Computed values

Compound; Space group; Method; Compression modulus [GPa]; observed
BIBO (B3BiO6); -; HSE06+D3, Reuss's bound, as under hydrostatic pressure; 29; bulk modulus 38 GPa (high-pressure powder XRD)
CsCl-type TmZn; -; HSE06+D3; 75; bulk modulus 70.7 GPa (300 K)
ω-B2W; -; r²SCAN+rVV10; 341; bulk modulus 349 GPa (powder, ultrasonic)
CHf2Sn MAX phase; P63/mmc; vdW-DF3-opt2; 147; bulk modulus 169 GPa (MAX phase)
spinel CdCr2Se4; Fd-3m; PBEsol; 76; bulk modulus 81 GPa (powder, 300 K, synchrotron XRD in helium)
Eu3Fe5O12; Ia-3d; r²SCAN+D3; 156; bulk modulus 155 GPa (garnet, single crystal, 298 K, from single-crystal stiffnesses)
B20 CoSi; P213; B3LYP; 198; bulk modulus 207 GPa
Rb2CuCl4 (rubidium copper chloride); Cmce; optB86b-vdW, Reuss's bound, as under hydrostatic pressure; 17; -